Calculated properties

GGA-PBEsol gives BaSrZr2O6 (Imm2) (+2% [100] uniaxial strain) an energy relative to the unstrained structure of 3.700 meV atom⁻¹ and an axial stress under uniaxial loading (tensile positive) of 4.372 GPa.

MACE-MPA-0 (machine-learned potential) predicts that Ti3Pt3Ge2Si (Imm2) (-1.6% biaxial strain in the (001) plane) has an energy relative to the unstrained structure of 5.684 meV atom⁻¹ and a mean in-plane stress (negative in compression) of -3.217 GPa.

SevenNet-l3i5 (machine-learned potential) gives Mg2ZrTiPd4Bi4 (I-4) an E_form of -0.50 eV per atom.

HSE gives SnO2 (I-42d) a calculated min. direct gap of 4.136 eV, a GH of 8.25 GPa, a Young's modulus (Voigt–Reuss–Hill average) of 21.16 GPa, a c11 of 36.26 GPa, a c12 of -0.21 GPa and a c13 of 12.82 GPa. Measurements on SnO2 (P42/mnm) find a shear modulus of 98 GPa (polycrystal, ultrasonic) and a Young's modulus of 236 GPa (298 K). Measurements on SnO2 (rutile, P42/mnm) find a band gap of 3.7 eV (0 K).

r2SCAN+D3(BJ) predicts that C10H18Br2N4S2Sn (P-1) (-2.4% uniaxial strain along [010]) has an axial stress under uniaxial loading (tensile positive) of -0.576 GPa.

SevenNet-l3i5 (machine-learned potential) predicts that CaMnIrGe2 (I-4m2) has a frequency of the lowest Γ-point optical mode (negative values denote imaginary frequencies) of 82.98 cm-1.

rev-vdW-DF2 gives tetradymite-type Bi2Se2Te a direction-averaged hole mass mh (harmonic mean) of 0.176 m₀.

TM gives Zr6GaSi (P-6m2) (using the Ti6GaSi cell parameters) a density of states within about 0.2 eV of the Fermi energy of 0.526 states/eV per atom.